## (100)-oriented monoclinic TiWO<sub>3</sub> surface in C2/m, No. 12, film thickness 5.2 Å
r2SCAN meta-GGA results
mean distance to the nearest neighbour: 1.962 Å
distance between the film's outermost nuclei: 4.723 Å
shortest distance between two atoms: 1.788 Å

## zinc-blende SiGe, Si-site Na (Na<sub>Si</sub>), substituted fraction x = 1/27
CAM-B3LYP results
largest spin moment on one atom: 0.113 μB

## orthorhombic BaZn<sub>2</sub> in Imma, No. 74, Ba-site La (La<sub>Ba</sub>), substituted fraction x = 1/8
r2SCAN meta-GGA results
substitution energy: -0.37 eV

## L12 NbRh<sub>3</sub>
v2-sregTM results
density of states within about 0.4 eV of the Fermi level: 0.607 states/eV per atom

## (010)-oriented monoclinic Y<sub>3</sub>CoTe surface in P2<sub>1</sub>/m, No. 11, film thickness 5.8 Å
r2SCAN meta-GGA results
density of states within about 0.2 eV of the Fermi level: 0.940 states/eV per atom

## tetragonal Ba<sub>2</sub>SrCa in P4/mmm, No. 123
rMS-RPBEl results
density of states within about 0.4 eV of the Fermi level: 1.546 states/eV per atom

## NiAs-type AlP in P6<sub>3</sub>/mmc, No. 194, neutral antisite Al on the P sublattice (Al<sub>P</sub>), supercell size: 72 atoms
HSE12s results
density of states within about 0.4 eV of the Fermi level: 0.104 states/eV per atom

## tetragonal Fe<sub>2</sub>RhAu in P4/mmm, No. 123
DFT (PBEsol) results
lattice constant a: 3.811 Å
lattice constant c: 3.722 Å

## trigonal BaSbAsO<sub>6</sub> in P312, No. 149, neutral H interstitial defect (H<sub>i</sub>), supercell size: 27 atoms
DFT-LDA results
net spin moment of the cell: 0.988 μB
largest spin moment on one atom: 0.213 μB

## orthorhombic TiWCoPt in Pmmm, No. 47, neutral vacant Pt site (Va<sub>Pt</sub>), supercell size: 32 atoms
DFT (PBEsol) results
density of states within about 0.4 eV of the Fermi level: 0.963 states/eV per atom

## tetragonal SrTiO<sub>3</sub>, Ti-site Ce (Ce<sub>Ti</sub>), substituted fraction x = 1/8
DFT (PBEsol) results
substitution energy: 1.63 eV

## MgCdSTe in R3m, (11-20) surface, 10.8 Å film
r2SCAN meta-GGA results
surface energy: 0.31 J/m²

## Ga2AlPSb2 in I-4m2
r2SCAN meta-GGA results
lattice constant a: 4.183 Å
lattice constant c: 17.82 Å

## monoclinic IrCo<sub>5</sub>Al<sub>6</sub> in C2/m, No. 12
vdW-DF2 results
density of states within about 0.4 eV of the Fermi level: 0.461 states/eV per atom

## hexagonal Cs<sub>2</sub>NaGaF<sub>6</sub>, Na-site Hg (Hg<sub>Na</sub>), substituted fraction x = 1/4
DFT (PBEsol) results
remark: doubtful: the moment doesn't fit the electron count, so bands are partly filled on this k-mesh
net spin moment of the cell: 0.875 μB
largest spin moment on one atom: 0.292 μB

## alpha-HgS, S-site P (P<sub>S</sub>), substituted fraction x = 1/12
DFT-LDA results
remark: doubtful: the moment doesn't fit the electron count, so bands are partly filled on this k-mesh
net spin moment of the cell: 0.777 μB
largest spin moment on one atom: 0.380 μB

## tetragonal YPt<sub>2</sub>GaGe in P4/nmm, No. 129
SevenNet-l3i5 (machine-learned potential) results
remark: doubtful: it relaxed to a cell whose proportions differ from the given one's by over 8%
formation energy: -0.96 eV per atom

## (100)-oriented orthorhombic CsPbBr<sub>3</sub> surface in Cmcm, No. 63, film thickness 6.7 Å
HISS+SOC results
electron affinity: 3.55 eV

## α-CuGaO<sub>2</sub>, Cu-site Ag (Ag<sub>Cu</sub>), dopant: Ag, 25%
WC results
theoretical widest gap near the Fermi level: 0.753 eV
theoretical gap between filled and empty levels: 0.753 eV
measured: undoped CuGaO2 (R-3m): band gap 2.55 eV (powder, optical absorption)

## monoclinic GaAlSe<sub>3</sub> in Cc, No. 9
DFT (PBEsol) results
electron effective mass: 0.16 electron masses

## wurtzite-derived Mg<sub>2</sub>PN<sub>3</sub>, P-site Cd (Cd<sub>P</sub>), dopant: Cd, 25%
r2SCAN meta-GGA results
lattice constant a: 9.834 Å
lattice constant b: 5.677 Å
lattice constant c: 5.013 Å
mean distance from the doped site to its 4 nearest neighbours: 2.108 Å
change in volume per atom: 8.156 %

## Hf2Zr2Nb3N7 in C2/m, (100) surface, 9.9 Å film
HSE12+SOC results
remark: doubtful
density of states within about 0.2 eV of the Fermi level: 0.326 states/eV per atom

## RbNaSe in P4/nmm, neutral Na-on-Rb antisite, 24-atom cell
r2SCAN meta-GGA results
mean outward shift of the defect site's first shell of neighbours: -0.045 Å
largest shift of a host atom: 0.134 Å

## RbK2P in Fm-3m, (110) surface, 11.2 Å film
DFT-LDA results
remark: doubtful: it includes the strain energy of another functional's geometry
surface energy: 0.33 J/m²

## delafossite CuInO<sub>2</sub>, O-site S (S<sub>O</sub>), dopant: S, 12.5%
r²SCAN+D3(BJ) results
theoretical widest gap near the Fermi level: 0.745 eV
theoretical gap between filled and empty levels: 0.745 eV

## (001)-oriented orthorhombic SrAg<sub>2</sub>GeS<sub>4</sub> surface in I222, No. 23, film thickness 3.8 Å
HSE06 hybrid DFT results
ionization energy: 6.20 eV

## Co2FeSi in Fm-3m, Sn substituting for Si, 1 in 8
DFT (PBEsol) results
substitution energy: 1.87 eV

## trigonal Rh<sub>2</sub>Pt<sub>7</sub> in P-31m, No. 162, neutral vacant Rh site (Va<sub>Rh</sub>), 27-atom supercell, Rh-rich conditions
r2SCAN meta-GGA results
formation energy: 0.85 eV

## Heusler TiCu<sub>2</sub>Al, Ti-site Ga (Ga<sub>Ti</sub>), substituted fraction x = 1/8
r2SCAN meta-GGA results
density of states within about 0.4 eV of the Fermi level: 0.387 states/eV per atom

## NbB2 in P-3m1, V substituting for Nb, 1 in 18
DFT (PBEsol) results
density of states within about 0.4 eV of the Fermi level: 0.348 states/eV per atom

## cubic Cr<sub>2</sub>Ir in Fd-3m, No. 227, neutral O interstitial defect (O<sub>i</sub>), 24-atom supercell, Ir-rich conditions
DFT (PBEsol) results
formation energy: 0.97 eV

## (001)-oriented monoclinic ScBiO<sub>4</sub> surface in P2/c, No. 13, film thickness 5.3 Å
DFT (PBEsol) results
surface energy: 1.18 J/m²